Calculated properties

La5Ni2Ag [I4/mcm]
functional: DFT (r2SCAN)
mean atomic volume: 27 Å³/atom

Sr₂ZnSi₂ [No. 12]
functional: DFT (r2SCAN)
mean atomic volume: 25 Å³/atom

trigonal Cs₃Sb₂Cl₉ [No. 164]
functional: r²SCAN+rVV10
mean atomic volume: 32 Å³/atom
expt.: Cs3Sb2Cl9 (P321): volume 33.68 Å³/atom (diffraction)

LaSc₂Ag [No. 99]
functional: DFT (r2SCAN)
mean atomic volume: 26 Å³/atom

Pt₇Ga₃ [No. 12]
functional: DFT (r2SCAN)
mean atomic volume: 15 Å³/atom

C9H14O3 [P-1]
functional: r²SCAN+rVV10
mean atomic volume: 9 Å³/atom

Li₄BaAg₂ [No. 136]
functional: DFT (r2SCAN)
mean atomic volume: 23 Å³/atom

Sr₃Pt₄Ge₄ [No. 71]
functional: DFT (r2SCAN)
mean atomic volume: 22 Å³/atom

La6PdAu2N [P21/c]
functional: DFT (r2SCAN)
mean atomic volume: 28 Å³/atom

TlTaV₂O₈ [No. 62]
functional: DFT (r2SCAN)
mean atomic volume: 16 Å³/atom

MgCrTi(PO₄)₃ [No. 161]
functional: r²SCAN+U
mean atomic volume: 12 Å³/atom

Li2Tl2SeS3 [C2]
functional: DFT (r2SCAN)
mean atomic volume: 25 Å³/atom

CoNi [No. 12]
functional: DFT (r2SCAN)
mean atomic volume: 11 Å³/atom

YBiTe [No. 139]
functional: r²SCAN+rVV10
mean atomic volume: 30 Å³/atom

CaNi₂Sb₂ [No. 12]
functional: DFT (r2SCAN)
mean atomic volume: 20 Å³/atom

CuPS₄ [No. 15]
functional: r²SCAN+rVV10
mean atomic volume: 24 Å³/atom

Mg₅In₂Ga [No. 139]
functional: DFT (r2SCAN)
mean atomic volume: 21 Å³/atom

PaNpN₂Se [No. 107]
functional: DFT (r2SCAN)
mean atomic volume: 19 Å³/atom

CsTl2In3Br6 [C2/m]
functional: r²SCAN+rVV10
mean atomic volume: 33 Å³/atom

BaSr₇CoFe₇O₂₄ [No. 160]
functional: r²SCAN+U
mean atomic volume: 12 Å³/atom

RbK₂PdF₅ [No. 127]
functional: DFT (r2SCAN)
mean atomic volume: 18 Å³/atom

FrNO₂ [No. 152]
functional: DFT (r2SCAN)
mean atomic volume: 21 Å³/atom

Cu₂ZnF₆ [No. 58]
functional: DFT (r2SCAN)
mean atomic volume: 12 Å³/atom

SrHoAgTe₃ [No. 11]
functional: r²SCAN+rVV10
mean atomic volume: 31 Å³/atom